First-principles data

## SrCaO2 in P4/mmm
GGA-PBEsol results
bulk modulus: 103 GPa

## TiVC2 in #123
PET-OMAD-S (machine-learned potential) results
bulk modulus: 254 GPa

## AgCuSn2 in #164
MACE-MPA-0 (machine-learned potential) results
bulk modulus: 57 GPa

## rocksalt zirconium carbide
r²SCAN results
bulk modulus: 231 GPa
experimental value: bulk modulus 206 GPa (298 K)

## ordered Mg0.75Hg0.25Se in #215
GGA-PBEsol results
bulk modulus: 48 GPa

## InGaN2 in R3m
GGA-PBEsol results
bulk modulus: 155 GPa

## L21 HfNi2Al
GGA-PBEsol results
bulk modulus: 174 GPa

## ordered In0.5Ga0.5P in #156
GGA-PBEsol results
bulk modulus: 73 GPa

## face-centered cubic aluminum
AM05 results
bulk modulus: 86 GPa
experimental value: bulk modulus 76 GPa (polycrystal, average value)

## delafossite AgInO2 in R-3m, +0.5% biaxial strain in the (0001) plane
GGA-PBEsol results
bulk modulus: 122 GPa

## rock-salt ScN in Fm-3m
GGA-PBEsol results
bulk modulus: 214 GPa
experimental value: bulk modulus 221 GPa (powder, synchrotron XRD in a diamond anvil cell to 53.9 GPa)

## ordered HfNiSn0.75Ge0.25 in #215
PET-OMAD-S (machine-learned potential) results
bulk modulus: 132 GPa

## TiAlN2 in #123
LDA results
bulk modulus: 290 GPa

## ordered MgTe0.25Se0.75 in #8
GGA-PBEsol results
bulk modulus: 44 GPa

## ScAlAs2 in #115
PET-MAD-S 1.6 (machine-learned potential) results
bulk modulus: 63 GPa

## rocksalt barium telluride
LDA results
bulk modulus: 36 GPa
experimental value: bulk modulus 35.8 GPa